First-principles data

DFT (PBEsol) run on ordered Ga0.5Al0.5N in No. 122, -2.25% biaxial strain in the (001) plane finished: volume = 10.7 Å³ per atom
PBEsol+D3(BJ) run on CaLa2Zn in No. 123, +1.6% biaxial strain in the (100) plane finished: volume = 29.2 Å³ per atom
vdW-DF-cx run on NiAuIn4 in No. 123 finished: volume = 21.5 Å³ per atom
HISS run on Mg2PbGePAs3 in No. 1 finished: volume = 25.7 Å³ per atom
DFT (LDA) run on Pb4CdSTe4 in No. 160 finished: volume = 29.3 Å³ per atom
TPSS run on cubic GaN finished: volume = 11.6 Å³ per atom [experiment: GaN (P63mc): volume 11.52 Å³/atom (diffraction)]
vdW-DF-cx run on NbNi2Mg in No. 123 finished: volume = 14.7 Å³ per atom
CHGNet 0.3.0 (machine-learned potential) run on PdIn in No. 191 finished: volume = 21.1 Å³ per atom
DFT (PBEsol) run on Au2As in No. 225 finished: volume = 19.7 Å³ per atom
B3LYP+SOC run on HgZn3Se4 in P-43m finished: volume = 25.7 Å³ per atom
DFT (LDA) run on InGa5P4As2 in No. 156 finished: volume = 21.5 Å³ per atom
HISS+SOC run on Na2NiSnTe4 in No. 82 finished: volume = 30.8 Å³ per atom
DFT (PBEsol) run on Sr2PbSnO6 in No. 14, at 12 GPa finished: volume = 12.9 Å³ per atom
mBEEF run on Zr6InAl in Pm-3 finished: volume = 21.6 Å³ per atom
DFT (PBEsol) run on CaPbF6 in No. 225, at 8 GPa finished: volume = 17.9 Å³ per atom
DFT (PBEsol) run on MnRhTe in No. 216 finished: volume = 18.5 Å³ per atom